We ran GGA-PBEsol on monoclinic CaPb2O5 (C2/c) (remark: doubtful) and found that its harmonic mean of the directional hole effective masses is 2.140 m₀.
We ran rVV10 on triclinic C16H14IN3Se2 (P1) (remark: doubtful: the cell isn't fully relaxed) and found that its formation energy is 0.01 eV/atom.
When tetragonal Pt2CoAl2 (I4/mmm) (lattice parameters set to Ru2CoAl2 values) is calculated with HSE06 hybrid DFT, the net magnetic moment μ is 0.51 μB per atom.
When rhombohedral Sn4TeS7 (R3m) is calculated with rev-vdW-DF2, the calculated bandgap is 0.00 eV.
We ran r2SCAN meta-GGA on Dy2O3 (P-3m1) (on the lattice of Pm2O3) and found that its highest spin magnetic moment among all atomic sites is 4.829 μB.
We ran SevenNet-0 (machine-learned potential) on rhombohedral IrYF6 (R-3) and found that its bulk modulus is 17 GPa.
When tetragonal LuGa3 (I4/mmm) is calculated with HSE06 hybrid DFT (remark: doubtful: it includes the strain energy of another functional's geometry), the formation energy is -0.46 eV/atom. Experiment gives LuGa3 (Pm-3m) a formation enthalpy of -209 kJ/mol (high-temperature direct synthesis calorimetry).
When orthorhombic La4Ag5Au (Amm2) is calculated with HSE06 hybrid DFT, the density of electronic states g(E) within roughly 0.2 eV on either side of the Fermi level is 0.685 states/eV per atom.
When Pt2AgCu3 (P4/mmm) is calculated with EAM (force field), the modulus of rigidity (Hill average) is 49.36 GPa, the Hill-averaged Young's modulus is 133.3 GPa, the C11 is 227.3 GPa, the C12 is 90.26 GPa, the C13 is 131.2 GPa and the C33 is 178.2 GPa.
When tetragonal Sc2AsSb (P4/mmm) is calculated with GGA-PBEsol, the V/N is 22.3 Å³/atom.
We ran r2SCAN meta-GGA on Pt2Pd3Cu (P4/mmm) (+0.8% uniaxial strain along [100]) and found that its c lattice constant is 11.25 Å, its volumetric mass density is 14.78 g/cc, its avg. NN distance r_NN is 2.683 Å, its shortest bond length from Cu to its first coordination sphere is 2.604 Å, its distance from copper to the furthest atom in its first coordination sphere is 2.788 Å and its mean ε_trans is -0.304 %.
When TaVW6 (Cmmm) is calculated with GGA-PBEsol, the formation energy is -0.08 eV/atom.